Within DFT (PBEsol), Ca2CoO6V in P4/mmm (remark: doubtful) is found to have a largest single-site spin moment (m_max) of 1.421 μ_B.
A free-standing 2D crystal of CoF2 was studied in hybrid DFT (HSE06), where its largest single-site spin moment (m_max) equals 2.771 μ_B.
Within r2SCANh, hexagonal Gd2O3 is found to have a largest single-site spin moment (m_max) of 6.779 μ_B.
Within PBE+U, CoMn2O6Re in P-1 is found to have a largest single-site spin moment (m_max) of 4.600 μ_B.
Within PBE+U, GdIr4Sn6 in I-42m is found to have a largest single-site spin moment (m_max) of 6.940 μ_B.
F7FeNa2Sc in Imma was studied in DFT (r2SCAN), where its largest single-site spin moment (m_max) equals 3.690 μ_B.
When FeLiO4P (Pnma) is measured, the ordered moment is 4.09 μB (for Fe). Within DFT (r2SCAN), FeLiO4P in Fdd2 is found to have a largest single-site spin moment (m_max) of 3.651 μ_B.
In experiments on BaMnF4 (Cmc21), the ordered moment is 4.8 μB (for Mn, neutron diffraction). BaMnF4 in Cmc21 (spins ferromagnetic) was studied in DFT (PBEsol), where its largest single-site spin moment (m_max) equals 4.460 μ_B.
Within AM05, AlBi2FeO6 in R3 (+2.4% isotropic strain within the (11-20) plane) is found to have a largest single-site spin moment (m_max) of 3.929 μ_B.
Experimentally, Fe (γ (fcc)) has an ordered moment of 0.7 μB (for Fe, precipitates in fcc copper, 1.5-4.6 K, neutron diffraction). Within r2SCAN+rVV10, Fe in Fm-3m (spins alternating (001) planes) (remark: doubtful) is found to have a largest single-site spin moment (m_max) of 2.355 μ_B.
Within DFT (PBE), Co7Zn5C3 in Pmma is found to have a largest single-site spin moment (m_max) of 0.200 μ_B.
Within DFT (r2SCAN), Li3O5RuV in P-1 is found to have a largest single-site spin moment (m_max) of 1.640 μ_B.
Within rSCAN, CdMnSe2 in Pm is found to have a largest single-site spin moment (m_max) of 4.280 μ_B.
Within DFT (r2SCAN), ilmenite-type MnO3Sn is found to have a largest single-site spin moment (m_max) of 4.421 μ_B.
Within DFT (PBE), MoSeTe3V in P3m1 is found to have a largest single-site spin moment (m_max) of 1.274 μ_B.
Within hybrid DFT (HSE06), CoCsF4Li in P4/mmm is found to have a largest single-site spin moment (m_max) of 2.592 μ_B.
Within DFT (r2SCAN), Cr3InO8Zn in P63mc is found to have a largest single-site spin moment (m_max) of 2.480 μ_B.
Within DFT (PBE), O8TaTi3 in P2/m (at the lattice parameters of Ti3VO8) is found to have a largest single-site spin moment (m_max) of 0.126 μ_B.
Within PBE+U, Cr2O11Ti4 in C2/m is found to have a largest single-site spin moment (m_max) of 3.090 μ_B.
Measurements on unstrained Cl3RbV (P63/mmc) find an ordered moment of 2.31 μB (for V, neutron diffraction). Cl3RbV in P63/mmc (+2.25% (0001) biaxial strain, out-of-plane dimension fixed) was studied in DFT (PBEsol), where its largest single-site spin moment (m_max) equals 2.494 μ_B.
Within HSEsol, a free-standing 2D crystal of CuF2 is found to have a largest single-site spin moment (m_max) of 0.803 μ_B.
Within LDA+U, CuMoP2S6 in C2 is found to have a largest single-site spin moment (m_max) of 1.696 μ_B.
ordered Hf0.5Ti0.5NbO4 in Pmm2 was studied in optB88-vdW, where its largest single-site spin moment (m_max) equals 0.491 μ_B.
BIr4Mn5Pd11 in P4/mmm was studied in DFT (PBE), where its largest single-site spin moment (m_max) equals 3.930 μ_B.
Experimentally, NiO4W (P2/c) has an ordered moment of 2.25 μB (single crystal, for Ni, single-crystal neutron diffraction). Within DFT (r2SCAN), NiO4W in P2/c (AFM, alternating (001) planes) is found to have a largest single-site spin moment (m_max) of 1.657 μ_B and a ΔE relative to the ferromagnetic (FM) start of -5.28 meV per Ni atom.
Within DFT (r2SCAN), MgAgNiF6 in P-31c is found to have a largest single-site spin moment (m_max) of 1.840 μ_B.
Within DFT (PBE), SmTe in Fm-3m is found to have a largest single-site spin moment (m_max) of 5.718 μ_B.
Within DFT (r2SCAN), FeO8RbW2 in P-3m1 is found to have a largest single-site spin moment (m_max) of 4.200 μ_B.
Within PBE+U, CdLa2O6V in P21/c is found to have a largest single-site spin moment (m_max) of 1.000 μ_B.
Ba3CoO9Ta2 in C2/m was studied in PBE+U, where its largest single-site spin moment (m_max) equals 2.750 μ_B.
Within PBE+D3(BJ), PbMnI4 in R-3m (+1% biaxial strain in the (0001) plane) is found to have a largest single-site spin moment (m_max) of 4.482 μ_B, a ΔE vs. the undeformed cell of 0.923 meV atom⁻¹ and a mean in-plane normal stress in the tension-positive convention of 0.399 GPa.
Within DFT (r2SCAN), MnSnTa2O8 in C2/m (+2.4% biaxial strain in the (100) plane) is found to have a largest single-site spin moment (m_max) of 4.428 μ_B.